Simulation summary

LiCdP (space group F-43m), on the lattice of LiZnP
functional: GW (G₀W₀@PBEsol)
calculated minimum direct band gap: 1.967 eV
measured: unstrained LiCdP (half-Heusler, F-43m): band gap 1.3 eV

ordered Al0.5In0.5CuO2 (space group P-3m1)
functional: PBE+D3(BJ)
calculated minimum direct band gap: 1.192 eV

Na2Si2O5 (space group I41/a)
functional: HSEsol
calculated minimum direct band gap: 5.788 eV

ZrO2 (space group P42/nmc)
functional: GW (G₀W₀@PBE)
calculated minimum direct band gap: 5.609 eV
measured: ZrO2 (tetragonal, P42/nmc): smallest direct gap 5.87 eV (film, nanostructure, 5 nm layers in Al2O3 nanolaminate, Al2O3 absorption subtracted, optical transmission and reflection)

HfAl2SrO6 (space group R32), P = 12 GPa
functional: PBE0@PBE
calculated minimum direct band gap: 6.574 eV

ordered Si2.5Ge0.5C2 (space group I-4)
functional: vdW-DF-cx
calculated minimum direct band gap: 1.034 eV

ScGe2SbSe5 (space group P3m1), +3% uniaxial strain along [1-100], other dimensions held
functional: HSE
calculated minimum direct band gap: 1.026 eV

quartz-type GeO2, (10-10) biaxial strain, ε = -1%
functional: HSE06@PBE
calculated minimum direct band gap: 5.130 eV
measured: unstrained GeO2 (hexagonal, quartz type, P3121): band gap 6.6 eV

AlB4N4P (space group Cm), P = 7.5 GPa
functional: DFT-LDA
remark: doubtful: the gap is so narrow that the bands may be crossed or inverted
calculated minimum direct band gap: 0.988 eV

NbLuO4 (space group P-4m2), P = 16 GPa
functional: HSE06@PBE
calculated minimum direct band gap: 4.552 eV

SnZnPbSe4 (space group I-4), +1% [001] uniaxial strain
functional: r²SCAN
calculated minimum direct band gap: 1.436 eV

SnSiO4 (space group P-3m1)
functional: HSE06@PBE
calculated minimum direct band gap: 3.690 eV

Hf3Si3N8 (space group Pm)
functional: HSE06@PBE
calculated minimum direct band gap: 3.550 eV

Cd3ZnSe4 (space group P3m1), +3% shear strain between [11-20] and [1-100]
functional: GGA-PBEsol
calculated minimum direct band gap: 0.378 eV

SnGe3S2Se2 (space group Pm)
functional: HSE06@PBE
calculated minimum direct band gap: 1.561 eV

ZrLi2N2 (space group P-3m1), +1.5% [11-20] uniaxial strain
functional: GLLB-SC
calculated minimum direct band gap: 4.102 eV

Cd2SeSO6 (space group Pm), on the lattice of Pb2SeSO6
functional: HSE06@PBE
calculated minimum direct band gap: 3.785 eV

TiGeSi2O8 (space group P3m1), P = 20 GPa
functional: r²SCAN
calculated minimum direct band gap: 5.108 eV

GeZrO3 (space group Pm-3m)
functional: HSE
calculated minimum direct band gap: 2.851 eV

MgSnO2 (space group P4/nmm)
functional: HSE06@PBE
calculated minimum direct band gap: 2.782 eV

SbSi2TaO8 (space group I-4m2)
functional: HSE06@PBE
calculated minimum direct band gap: 2.304 eV

hexagonal CdCsBr3, +0.5% [0001] uniaxial strain
functional: GGA-PBEsol
calculated minimum direct band gap: 2.817 eV
measured: unstrained CdCsBr3 (P63/mmc): optical gap 4.1 eV (experimental value quoted from earlier work)

Sn2HfZrO6 (space group P4/mmm)
functional: DFT-LDA
calculated minimum direct band gap: 1.716 eV

zinc-blende CdS (space group F-43m)
functional: HSE
calculated minimum direct band gap: 1.730 eV
measured: band gap 2.42 eV (sphalerite, 298 K)

GeSi2N4 (space group Pm), +4.5% shear, axes [010] and [100]
functional: HSE06@PBE
calculated minimum direct band gap: 5.143 eV

Ba2SrF6 (space group P-3m1)
functional: r²SCAN
calculated minimum direct band gap: 7.502 eV

B1 NaF, (111) biaxial strain, ε = +1%
functional: PBE0@PBE
calculated minimum direct band gap: 8.921 eV
measured: unstrained NaF (Fm-3m): band gap 11.5 eV

Hf3N2O3 (space group Cmc21)
functional: GGA-PBE
calculated minimum direct band gap: 3.328 eV

TaScO4 (space group Cmmm)
functional: DFT-LDA
calculated minimum direct band gap: 2.516 eV

CaCdAsBr (space group P-6m2), on the lattice of CaCdAsCl
functional: PBEsol0
calculated minimum direct band gap: 1.389 eV

Al2BiScO6 (space group R3), biaxially strained by +3% in the (0001) plane, cell otherwise fixed
functional: HSE
calculated minimum direct band gap: 4.242 eV

ordered Ca0.5Sr0.5SnO3 (space group Fm-3m)
functional: PW91
calculated minimum direct band gap: 1.200 eV